Sc₃PdAg₃O₈ (scandium palladium silver oxide) in C2/m, point defect Hg_{Ag} (site 2 of 2), 1 out of 6; LC-ωPBE; calculated largest gap near E_F 2.047 eV; calculated occupied-unoccupied gap 0.000 eV; total spin magnetic moment of the cell 1 μB; largest local spin magnetic moment μ_spin 0.393 μB
ilmenite NiTiO₃ in R3̄; r²SCAN0 (remark: not the ground state); calculated largest gap near E_F 5.543 eV; calculated occupied-unoccupied gap 5.543 eV; largest local spin magnetic moment μ_spin 1.776 μB [lab value: ordered moment = 2.2 μB (trigonal, for Ni, 4.2 K)]
RbTlClBr in P4/mmm, neutral point defect Cl_{Br}, calculated in a cell of 32 atoms; hybrid DFT (HSE06); calculated largest gap near E_F 3.723 eV; calculated occupied-unoccupied gap 3.723 eV
Ba₂ScTaO₆ (barium scandium tantalum oxide) in P4/mmm; hybrid DFT (HSE06); calculated largest gap near E_F 4.470 eV; calculated occupied-unoccupied gap 4.470 eV [lab value: Ba2ScTaO6 (Fm-3m): band gap = 4.66 eV (powder, diffuse reflectance)]
BaTiO₃ (barium titanium oxide) in C222₁; hybrid DFT (HSE06); calculated largest gap near E_F 3.690 eV; calculated occupied-unoccupied gap 3.690 eV [lab value: BaTiO3 (tetragonal, P4mm): band gap = 3.3 eV]
trigonal GeSb4Te7, Lu on the Sb site (site 1 of 2), 1 in 12; hybrid DFT (HSE06); calculated largest gap near E_F 0.750 eV; calculated occupied-unoccupied gap 0.750 eV [lab value: GeSb4Te7 (amorphous): optical gap = 0.5 eV (film, optical transmission)]
spinel Mg₂GeO₄, point defect Au_{Ge}, 1 out of 8; DFT (r2SCAN); calculated largest gap near E_F 2.438 eV; calculated occupied-unoccupied gap 1.097 eV [lab value: Mg2GeO4 (spinel, Fd-3m): optical gap = 5.1 eV (film, spectroscopic ellipsometry)]
ordered Hf₀.₅Ti₀.₅O₂ in Pnc2, neutral point defect Tiᵢ, calculated in a cell of 24 atoms; HISS; calculated largest gap near E_F 2.640 eV; calculated occupied-unoccupied gap 2.024 eV; total spin magnetic moment of the cell 0.000 μB; largest local spin magnetic moment μ_spin 0.663 μB [lab value: Hf0.5Ti0.5O2 (orthorhombic, Pbcn): optical gap = 3.42 eV (nanostructure, nanocrystalline sputtered film, allowed indirect transition, optical transmission)]
Nb₂Mo₃S₇Se₃, two-dimensional structure; hybrid DFT (HSE06); calculated largest gap near E_F 1.296 eV; calculated occupied-unoccupied gap 0.510 eV
LaAsO₄ in I4₁/a, point defect P_{As}, 1 out of 10; HISS+SOC; calculated largest gap near E_F 7.457 eV; calculated occupied-unoccupied gap 7.457 eV
Si₄CGe₃ in Pmm2; PBE0-1/3+SOC (remark: doubtful: the k-mesh, or the interpolation on it, may be too coarse); calculated largest gap near E_F 0.811 eV; calculated occupied-unoccupied gap 0.811 eV
ScAsO₃ in R3m, neutral point defect V_{Sc}, calculated in a cell of 35 atoms; DFT (r2SCAN); calculated largest gap near E_F 3.653 eV; calculated occupied-unoccupied gap 0.060 eV
ScAuO₃ (scandium gold oxide) in Cmmm, neutral point defect Sc_{Au} (site 1 of 2), calculated in a cell of 30 atoms; GW (G0W0 from r²SCAN); calculated largest gap near E_F 3.154 eV; calculated occupied-unoccupied gap 3.154 eV
IrTe₆I₃ in R3̄c; DFT-LDA; calculated largest gap near E_F 0.880 eV; calculated occupied-unoccupied gap 0.880 eV
BaSb₂B₂O₇ in R32; hybrid DFT (HSE06); calculated largest gap near E_F 3.585 eV; calculated occupied-unoccupied gap 3.585 eV
ordered Ga₀.₈₇₅Al₀.₁₂₅P in R3m, point defect Si_{Ga} (site 1 of 7), 1 out of 21; hybrid DFT (HSE06) (remark: doubtful: the cell isn't fully relaxed); calculated largest gap near E_F 2.051 eV; calculated occupied-unoccupied gap 0.000 eV
Cd2Zn5S6Se in R3m, neutral Se-on-Zn antisite (site 1 of 5), 42-atom cell; DFT (r2SCAN); calculated largest gap near E_F 1.310 eV; calculated occupied-unoccupied gap 1.310 eV
Ca2AgO6I in R3; hybrid DFT (HSE06) (remark: doubtful); calculated largest gap near E_F 2.865 eV
Sb2SnSe5 in P1; HSE06+D3(BJ); calculated largest gap near E_F 2.095 eV; calculated occupied-unoccupied gap 2.095 eV
La₃LuO₆ (lanthanum lutetium oxide) in R3̄, neutral point defect Luᵢ, calculated in a cell of 40 atoms; r²SCAN+rVV10; calculated largest gap near E_F 3.292 eV; calculated occupied-unoccupied gap 0.000 eV
CuInHfSe₄ (copper indium hafnium selenide) in Imma, point defect Zn_{Cu}, 1 out of 4; hybrid DFT (HSE06); calculated largest gap near E_F 0.787 eV; calculated occupied-unoccupied gap 0.000 eV
FrY2F7 in Cmmm, neutral F vacancy (site 2 of 3), 30-atom cell; hybrid DFT (HSE06); calculated largest gap near E_F 5.659 eV; calculated occupied-unoccupied gap 1.609 eV; total spin magnetic moment of the cell 1 μB; largest local spin magnetic moment μ_spin 0.049 μB
rock-salt CdSe; HISS; calculated largest gap near E_F 0.664 eV; calculated occupied-unoccupied gap 0.664 eV [lab value: CdSe (phase not stated): band gap = 1.73 eV (bulk (large) crystals)]
CoC₄N₂H₄Cl₂, neutral point defect V_{C} in a sheet, calculated in a cell of 26 atoms; HSEsol (remark: doubtful); calculated largest gap near E_F 2.078 eV; calculated occupied-unoccupied gap 2.078 eV